First-principles data

rev-vdW-DF2 predicts that ordered Hf0.5Zr0.5S2 (space group C2/m) (-1.5% [010] uniaxial strain) has an atomic volume of 22.7 A^3/atom. PBEsol gives CsGeSbI6 (space group P312) an atomic volume of 48.4 A^3/atom. PET-OMAD-S (machine-learned potential) predicts that CdZn4S5 (space group R3m) has an atomic volume of 20.3 A^3/atom. r2SCAN predicts that alpha-rhombohedral B (at 10 GPa) has an atomic volume of 6.9 A^3/atom. In experiments on B (R-3m) at ambient pressure, the volume is 7.32 Å³/atom (diffraction). MACE-MPA-0 (machine-learned potential) gives Ta2WMoP4 (space group Pmm2) an atomic volume of 14.8 A^3/atom. AM05 gives CaNi2Zn2 (space group I4/mmm) an atomic volume of 15.9 A^3/atom. r2SCAN gives BaS3 (space group C2/m) an atomic volume of 24.9 A^3/atom. Experiment gives BaS3 (P21212) a volume of 24.16 Å³/atom (diffraction). r2SCAN gives Ca4AsSe2Cl (space group I4/mmm) an atomic volume of 26.1 A^3/atom.